DFT results

When Zr3CTe3 in P21/m is calculated with r2SCAN meta-GGA, the formation energy per atom is -1.02 eV/atom.
We ran r2SCAN meta-GGA on trigonal dititanium nitride in P-3m1 and found that its formation energy per atom is -1.43 eV/atom. In experiments on Ti2N (P42/mnm), the formation enthalpy is -397.4 kJ/mol, or -1.373 eV/atom (handbook value quoted as experimental).
When rhombohedral As4Te3 in R-3m is calculated with r²SCAN+rVV10, the formation energy per atom is 0.04 eV/atom.
When trigonal Y7Rh6Sn23 in P-3m1 is calculated with r2SCAN meta-GGA, the formation energy per atom is -0.61 eV/atom.
We ran r²SCAN+U on monoclinic Ba3CaNp2O9 in C2 and found that its formation energy per atom is -3.31 eV/atom.
We ran r2SCAN meta-GGA on trigonal W3Mn8Al in P3m1 and found that its formation energy per atom is 0.06 eV/atom.
When Sr2MnAlO6 in Fm-3m is calculated with r²SCAN+U, the formation energy per atom is -2.75 eV/atom.
When tetragonal K2CaYbSb2 in P-4m2 is calculated with r²SCAN+rVV10, the formation energy per atom is -0.94 eV/atom.
When MnZnGa2 in P4/mmm is calculated with r2SCAN meta-GGA, the formation energy per atom is -0.12 eV/atom.
When rhombohedral Sr8AsP3Cl4 in R-3m is calculated with r²SCAN+rVV10, the formation energy per atom is -1.98 eV/atom.
When tetragonal ScZnIn2 in P4/mmm is calculated with r2SCAN meta-GGA, the formation energy per atom is -0.39 eV/atom.
We ran r2SCAN meta-GGA on tetragonal V2Ga3 in P4/m and found that its formation energy per atom is -0.23 eV/atom.
We ran r2SCAN meta-GGA on Hf(P2S6)2 in I41/a and found that its formation energy per atom is -0.51 eV/atom.
When SrYb(CN2)Br2 in Cm is calculated with r2SCAN meta-GGA, the formation energy per atom is -1.56 eV/atom.
When hexagonal Mg14FeSn in P-6m2 is calculated with r2SCAN meta-GGA, the formation energy per atom is 0.05 eV/atom.
We ran r2SCAN meta-GGA on monoclinic Ba2Ag5CmS6 in C2/m and found that its formation energy per atom is -1.22 eV/atom.